Calculated properties

DFT-PBEsol run on ZnCd₂SeTe₂ in P3m1, trigonal, (101̄0) in-plane biaxial strain of +1.6% (remark: doubtful: the gap is so narrow that the bands may be crossed or inverted) finished: calculated smallest direct gap = 0.033 eV
DFT-PBE run on ZrHf₃O₈ in P4̄2m, tetragonal finished: calculated smallest direct gap = 4.536 eV
HSE06@PBE run on Al₄GeSiS₁₀ in Pmn2₁, orthorhombic, (001) in-plane biaxial strain of -0.8% finished: calculated smallest direct gap = 3.143 eV
PBE0 run on beta-quartz GeO₂ finished: calculated smallest direct gap = 5.508 eV; vs lab value: GeO2 (rutile, P42/mnm): band gap = 4.68 eV
PBEsol0 run on SiGe₃ in P3m1, trigonal, (0001) in-plane biaxial strain of +1.5% finished: calculated smallest direct gap = 1.315 eV
HSE06@PBE run on TaO₂F in P4/mmm, tetragonal finished: calculated smallest direct gap = 4.388 eV; vs lab value: TaO2F (Pm-3m): optical gap = 4.1 eV (powder, diffuse reflectance)
DFT-PBE run on Si3GeN4SeO in P1, +1.5% biaxial strain in the (100) plane finished: calculated smallest direct gap = 3.636 eV
DFT-PBE run on SnSiO₄ in C2, monoclinic, under uniaxial strain of +1.5% in the [010] direction finished: calculated smallest direct gap = 2.425 eV
GLLB-SC run on VPO₅ in C2/m, monoclinic, +1.5% shear, axes [010] and [100] finished: calculated smallest direct gap = 3.462 eV
PBE0@PBE run on ZnMg₃O₄ in C2/m, monoclinic, (001) in-plane biaxial strain of +1.5% finished: calculated smallest direct gap = 5.678 eV
HSE06@PBE run on CdSn2ZnO4 in Imm2, at 3 GPa finished: calculated smallest direct gap = 1.381 eV
HSE03 run on ScLaO₃ in P3m1, trigonal finished: calculated smallest direct gap = 5.056 eV; vs lab value: ScLaO3 (Pnma): band gap = 6.0 eV (onset of optical conductivity)